Simulation summary

We ran rVV10 on a free-standing 2D crystal of Sb6S4Te5 [Cm, #8] (1 layer) (remark: doubtful) and found that its ionization energy is 5.35 eV.

When the (101) facet of rubidium hexachlorotellurate [I4/m, #87] (5.9 Å film) is calculated with DFT-LDA, the ionization energy is 6.47 eV.

We ran HSE06 hybrid DFT on the (10-10) facet of NaICl2 [P63/mmc, #194] (11.4 Å film) and found that its ionization energy is 6.82 eV.

When the (11-20) facet of TlLuS2 [R-3m, #166] (3.9 Å film) is calculated with r2SCAN meta-GGA, the ionization energy is 5.89 eV.

We ran r2SCAN meta-GGA on a free-standing 2D crystal of GdSI and found that its ionization energy is 6.88 eV.

When the (001) facet of MnMgF4 [C2/c, #15] (5.5 Å film) is calculated with r2SCAN meta-GGA, the ionization energy is 5.88 eV.

When a sheet of GeSe [R-3m] (3 layers) is calculated with HSE06 hybrid DFT (remark: doubtful), the ionization energy is 4.04 eV. In experiments on GeSe (orthorhombic (GeS-type, Pnma)), the ionisation energy is 5.47 eV (photoemission).

We ran rVV10 on a sheet of WSTe [Pm] (1 layer) and found that its ionization energy is 5.08 eV.

When the (010) surface of Sr2UCu2S5 [C2/m] (7.8 Å film) is calculated with HSE06 hybrid DFT, the ionization energy is 4.51 eV.

When the (11-20) facet of AlGeP [P3m1, #156] (3.9 Å film) is calculated with TM, the ionization energy is 5.30 eV.

When the (110) facet of half-Heusler RhHfAs (12.7 Å film) is calculated with r2SCAN meta-GGA, the ionization energy is 3.89 eV.

We ran r2SCAN meta-GGA on the (100) facet of magnesium selenite [Pnma, #62] (8.8 Å film) and found that its ionization energy is 6.89 eV.

We ran HSEsol on the (010) facet of Hg4CdS5 [Cm, #8] (4.2 Å film) and found that its ionization energy is 6.17 eV.

We ran TM on a free-standing 2D crystal of AlNaP2Se6 and found that its ionization energy is 6.24 eV.

When the (10-11) facet of A-type yttria [P-3m1, #164] (5.5 Å film) is calculated with HSE06 hybrid DFT, the ionization energy is 3.63 eV.

When a free-standing 2D crystal of ZnCaAsCl [R-3m, #166] (2 layers) is calculated with HSEsol, the ionization energy is 5.30 eV.